Formula  Symmetry  Case  measured  Theory  Remark  Computed energy band gap [eV]
Ag2PbS3  Cmc2_1  -  -  TPSSh  doubtful  0.17
GaInN2  I-42d  +1% equibiaxial strain in (001), other strain components zero  In0.5Ga0.5N (alloy, wurtzite, P63mc): band gap = 1.75 eV (film, 295 K, optical absorption)  r2SCAN meta-GGA  -  0.66